According to r²SCAN+rVV10, AgAu2TaTe4 (P-42m) has a density of 8.10 g/cm³, an energy above competing phases of 15 meV/atom and a cohesive energy of 3.84 eV/atom. According to r²SCAN, Y3Au3Sb4 (I-43d) has a volume of 24.3 Å³ per atom. Experiment gives it a volume of 23.66 Å³/atom (diffraction). According to r²SCAN, the (001) surface of Pt7Si2Bi (I4/mmm) has a work function of 4.35 eV. According to r²SCAN+rVV10, HfTe (P4/nmm) has a formation energy of -0.80 eV per atom.